Calculated properties

GaSb was studied in DFT (PBE) (remark: without LO-TO splitting), where its top zone-centre optical mode equals 210 1/cm. When it is measured, the highest zone-centre phonon is 226 cm⁻¹ (by Raman scattering, on a bulk sample).

Within DFT (PBEsol), hexagonal RuIr in P-6m2 (remark: without LO-TO splitting) is found to have a top zone-centre optical mode of 230 1/cm.

HfNbCN in P3m1 was studied in DFT (PBEsol) (remark: without LO-TO splitting), where its top zone-centre optical mode equals 723 1/cm.

Within PET-OMAD-S (machine-learned potential), hexagonal LiBaAs in P63/mmc (remark: without LO-TO splitting) is found to have a top zone-centre optical mode of 337 1/cm.

Within DFT (PBEsol), In2AlP3 in Imm2 (remark: without LO-TO splitting) is found to have a top zone-centre optical mode of 418 1/cm.

cubic GaAl3As4 in P-43m was studied in PET-OMAD-S (machine-learned potential) (remark: without LO-TO splitting), where its top zone-centre optical mode equals 362 1/cm.

tetragonal NaZnP in P4/nmm was studied in PET-OMAD-S (machine-learned potential) (remark: without LO-TO splitting), where its top zone-centre optical mode equals 296 1/cm.

Within DFT (PBEsol), tetragonal BaZnSbF in P4/nmm (remark: without LO-TO splitting) is found to have a top zone-centre optical mode of 243 1/cm.

Be2C in Fm-3m was studied in PET-OMAD-S (machine-learned potential) (remark: without LO-TO splitting), where its top zone-centre optical mode equals 688 1/cm.

hexagonal HgS in P63mc was studied in DFT (PBEsol) (remark: without LO-TO splitting), where its top zone-centre optical mode equals 284 1/cm. When HgS (P3121) is measured, the highest zone-centre phonon is 342 cm⁻¹ (Raman and infrared spectroscopy).

La2O2Se in P-3m1 (+0.75% uniaxial strain along [0001]) was studied in DFT (PBEsol) (remark: without LO-TO splitting), where its top zone-centre optical mode equals 381 1/cm.

tetragonal NaO4Re in I41/a was studied in PET-OMAD-S (machine-learned potential) (remark: without LO-TO splitting), where its top zone-centre optical mode equals 961 1/cm.